Computed values

| Formula | Symmetry | Case | Functional | Volume [Å3/atom] | experiment |
|---|---|---|---|---|---|
| ReMoS6 | No. 123 | 4 GPa | PET-OMat-S (machine-learned potential) | 24 | - |
| AgLi3H8N4 | No. 82 | (001) in-plane biaxial strain of +3% | MACE-MPA-0+D3(BJ) (machine-learned potential) | 9 | - |
| corundum-type In2O3 | R-3c | - | PET-OMat-S (machine-learned potential) | 13 | volume = 12.61 Å³/atom (diffraction) |
| CoNi3Si8 | No. 123 | - | PET-OMat-S (machine-learned potential) | 13 | - |
| ordered Cd0.5Zn0.5Al2O4 | No. 216 | +1.5% uniaxial strain parallel to [110] | PBE | 10 | - |
| NbRu2IrO8 | No. 44 | 10 GPa | r2SCAN | 11 | - |
| ordered CoGe0.5Si0.5 | No. 4 | (001) in-plane biaxial strain of -0.5% | SevenNet-0 (machine-learned potential) | 12 | - |
| ordered Nb0.25Ta0.75P | No. 6 | - | PBE | 16 | - |
| HfNi12Ga3 | P4/mmm | - | PET-OMat-S (machine-learned potential) | 12 | - |
| GeSnO3 | Pm-3m | - | vdW-DF-cx | 13 | - |
| ordered Hf0.5Zr0.5 | No. 187 | (0001) in-plane biaxial strain of -3% | PBEsol | 21 | - |
| MgNi2O3 | No. 164 | (0001) in-plane biaxial strain of -1% | PBEsol | 9 | - |
| Pd2MnNiO4 | No. 12 | - | PBE | 11 | - |
| ordered In0.5Al0.5N | No. 156 | - | PBE | 13 | - |
| In5Ga3Te8 | C2 | - | PET-OMAD-S (machine-learned potential) | 29 | - |
| Na6MnO4 | No. 186 | - | PET-OMat-S (machine-learned potential) | 14 | - |
| InAlNAs | No. 25 | - | r2SCAN | 18 | - |
| TiCo2Al | No. 123 | - | RPBE | 13 | - |
| Ti2BSn | No. 194 | - | PET-OMat-S (machine-learned potential) | 16 | - |
| Ga3P2As | No. 164 | - | PET-OMAD-S (machine-learned potential) | 17 | - |
| TaAl | P-6m2 | - | PET-OMat-S (machine-learned potential) | 17 | - |
| EuBi3 | P4/mmm | - | r2SCAN | 31 | - |
| ordered YIn0.5Ga0.5Se3 | No. 187 | 6 GPa | LDA | 24 | - |
| B2 ZrRh | - | - | PBEsol | 17 | volume = 17.89 Å³/atom (diffraction) |
| Ru2CoNi | No. 156 | - | PET-OMat-S (machine-learned potential) | 13 | - |
| ordered GaAs0.25Sb0.75 | No. 38 | +0.5% uniaxial strain parallel to [010] | PBE | 28 | - |
| MnFeGa2 | No. 123 | - | PET-OMat-S (machine-learned potential) | 13 | - |
| Y4CdAs4S | No. 160 | - | PBE | 33 | - |
| Pb6S5Se | No. 164 | (0001) in-plane biaxial strain of -1.2% | PET-OMat-S (machine-learned potential) | 27 | - |
| L12 Pt3Sn | No. 221 | 4 GPa | PET-OMat-S (machine-learned potential) | 16 | Pt3Sn (Pm-3m) at ambient pressure: volume = 16.00 Å³/atom (diffraction) |
| MgPbF6 | No. 123 | 6 GPa | MACE-MPA-0 (machine-learned potential) | 17 | MgPbF6 (R-3) at ambient pressure: volume = 13.88 Å³/atom (diffraction) |
| Rb2FBr | No. 127 | 8 GPa | PBE+D3(BJ) | 23 | - |